1. trigonal WV2S4Se2 [P3m1, trigonal]: BEEF-vdW V/N 20.6 A^3/atom
2. monoclinic Mn2Ni2Al7 [C2/m, monoclinic]: r2SCAN meta-GGA (remark: doubtful: the cells may be in different spin or electronic states, so their differences needn't come from the stated change) V/N 13.3 A^3/atom
3. HgZn3SSe3 [Cm]: Stillinger-Weber (force field) V/N 23.3 A^3/atom
4. CsNa2PSe4 [I-42m]: DFT (PBEsol) V/N 30.4 A^3/atom
5. hexagonal VNiSi [P-62m, hexagonal]: SevenNet-l3i5 (machine-learned potential) (remark: not the ground state) V/N 12.2 A^3/atom
6. Sc2AlNbO7 [Cm]: r2SCAN meta-GGA V/N 13.1 A^3/atom
7. rhombohedral Ir3Si4 [R-3m, rhombohedral]: r2SCAN meta-GGA V/N 15.3 A^3/atom
8. hexagonal Ni3Sn [P63/mmc, hexagonal], +2% [11-20] uniaxial strain: DFT (PBEsol) V/N 12.5 A^3/atom; vs expt.: unstrained Ni3Sn (P63/mmc): volume = 12.89 Å³/atom (diffraction)
9. Fe3CoPt4 [P4/mmm]: EAM (force field) V/N 12.8 A^3/atom
10. monoclinic Ag7Al3 [C2/m, monoclinic]: r2SCAN meta-GGA V/N 16.5 A^3/atom
11. hexagonal ordered CdCuP0.5As0.5 [P-6m2, hexagonal]: rSCAN V/N 17.7 A^3/atom
12. tetragonal ScIrFeB2 [I-4m2, tetragonal]: r2SCAN+rVV10 V/N 11.4 A^3/atom
13. trigonal Mg2PbCl6 [P-31m, trigonal], under biaxial strain of +1.5% in the (0001) plane: DFT (PBEsol) V/N 24.9 A^3/atom
14. NdRh6Ge4 [P-6m2]: AM05 V/N 15.3 A^3/atom
15. orthorhombic Ti3NbSiC2 [Cmcm, orthorhombic]: vdW-DF3-opt2 V/N 12.8 A^3/atom
16. Pu [Fddd], +3.6% biaxial strain in the (010) plane: r2SCAN meta-GGA V/N 17.9 A^3/atom; vs expt.: unstrained Pu (P21/m): volume = 20.04 Å³/atom (diffraction)
17. tetragonal Pd6SbTe2 [I4mm, tetragonal]: HISS V/N 18.9 A^3/atom
18. InSnGaF6 [P3]: r2SCAN+rVV10 V/N 15.3 A^3/atom
19. rhombohedral NaAlSnPbO6 [R3, rhombohedral]: HSE06 hybrid DFT V/N 11.7 A^3/atom
20. rhombohedral Ca4HgPb2 [R-3m, rhombohedral]: r2SCAN meta-GGA V/N 32.1 A^3/atom
21. orthorhombic Nb3Ru [Cmcm, orthorhombic], under biaxial strain of +1% in the (001) plane: r2SCAN meta-GGA V/N 16.9 A^3/atom
22. tetragonal YMnNiP2 [I-4m2, tetragonal]: MACE-MPA-0 (machine-learned potential) V/N 14.2 A^3/atom
23. orthorhombic Ag5PO4F2 [Amm2, orthorhombic], +1.5% [100] uniaxial strain: SevenNet-l3i5+D3(BJ) (machine-learned potential) V/N 14.0 A^3/atom
24. Cu5Zn2Al [I4/mmm]: DFT (PBEsol) V/N 12.1 A^3/atom